First-principles data

rocksalt hafnium monocarbide in Fm-3m / PBEsol (remark: without LO-TO splitting) / highest optical phonon frequency at Γ 457 cm-1
SnSi7C8 in P3m1 / PET-OMAD-S (machine-learned potential) (remark: without LO-TO splitting) / highest optical phonon frequency at Γ 894 cm-1
Cd2SSe in R3m / PBEsol (remark: without LO-TO splitting) / highest optical phonon frequency at Γ 264 cm-1
boron nitride (BN) in Fmm2, +1.2% isotropic strain within the (010) plane / GFN1-xTB (tight binding) (remark: without LO-TO splitting) / highest optical phonon frequency at Γ 1185 cm-1; vs observed: unstrained BN (hexagonal, AA' stacking, P63/mmc): highest zone-centre phonon 1366 cm⁻¹ (Raman spectroscopy)
rocksalt zirconium mononitride in Fm-3m, +1% isotropic strain within the (001) plane / PET-MAD-S 1.6 (machine-learned potential) (remark: without LO-TO splitting) / highest optical phonon frequency at Γ 482 cm-1
HfWCN in R3m / PET-OMat-S (machine-learned potential) (remark: without LO-TO splitting) / highest optical phonon frequency at Γ 691 cm-1
γ-MgH2 in Pbcn, started as Pca21 / r2SCAN (remark: without LO-TO splitting) / highest optical phonon frequency at Γ 1493 cm-1
InAlAsSb in Pmm2 / PET-OMat-S (machine-learned potential) (remark: without LO-TO splitting) / highest optical phonon frequency at Γ 313 cm-1
α-zirconium in P6_3/mmc, +3% isotropic strain within the (10-10) plane / PBE (remark: without LO-TO splitting) / highest optical phonon frequency at Γ 122 cm-1
Mg3ZnO4 in Cmmm / MACE-MPA-0 (machine-learned potential) (remark: without LO-TO splitting) / highest optical phonon frequency at Γ 534 cm-1
TiTa2W2Cr in C2/m / SevenNet-l3i5 (machine-learned potential) (remark: without LO-TO splitting) / highest optical phonon frequency at Γ 314 cm-1
Sr4Te3Se in Pm-3m / PBEsol (remark: without LO-TO splitting) / highest optical phonon frequency at Γ 141 cm-1
CuAu-type GaInP2, +0.8% isotropic strain within the (001) plane / PBEsol (remark: without LO-TO splitting) / highest optical phonon frequency at Γ 332 cm-1; vs observed: unstrained GaInP2 (alloy, F-43m): highest zone-centre phonon 372 cm⁻¹ (infrared transmission)
TaNbN2 in Imm2 / PBE (remark: without LO-TO splitting) / highest optical phonon frequency at Γ 577 cm-1
NiAgCu2 in R3m / EAM (force field) (remark: without LO-TO splitting) / highest optical phonon frequency at Γ 255 cm-1
LaPt2GePb in Pmm2 / PET-MAD-S 1.6 (machine-learned potential) (remark: without LO-TO splitting) / highest optical phonon frequency at Γ 222 cm-1
CoNiAl2 in P4/mmm, (100) plane strained biaxially by +2.4%, remaining dimensions unchanged / EAM (force field) (remark: without LO-TO splitting) / highest optical phonon frequency at Γ 328 cm-1
KV2O5 in Pmmn / PBEsol (remark: without LO-TO splitting) / highest optical phonon frequency at Γ 1018 cm-1
tetragonal stannous oxide, +0.8% isotropic strain within the (001) plane / PBE+D3(BJ) (remark: without LO-TO splitting) / highest optical phonon frequency at Γ 437 cm-1
Mo2SSe3, sheet, +4% uniaxial strain along a shortest lattice vector / GFN1-xTB (tight binding) (remark: without LO-TO splitting) / highest optical phonon frequency at Γ 349 cm-1
galena (lead sulphide) in Fm-3m / r2SCAN (remark: without LO-TO splitting) / highest optical phonon frequency at Γ 47 cm-1; vs observed: highest zone-centre phonon 65 cm⁻¹ (at 300 K)
CuAu-ordered InGaSb2, +2% isotropic strain within the (001) plane / LDA (remark: without LO-TO splitting) / highest optical phonon frequency at Γ 200 cm-1
HfTaB2 in P4/mmm / MACE-MPA-0 (machine-learned potential) (remark: without LO-TO splitting) / highest optical phonon frequency at Γ 554 cm-1
WSSe in R3m, -0.75% isotropic strain within the (0001) plane / PBE+D3(BJ) (remark: without LO-TO splitting) / highest optical phonon frequency at Γ 420 cm-1; vs observed: WSSe (P3m1): highest zone-centre phonon 422 cm⁻¹ (film, 1 layer, 10 K, Raman)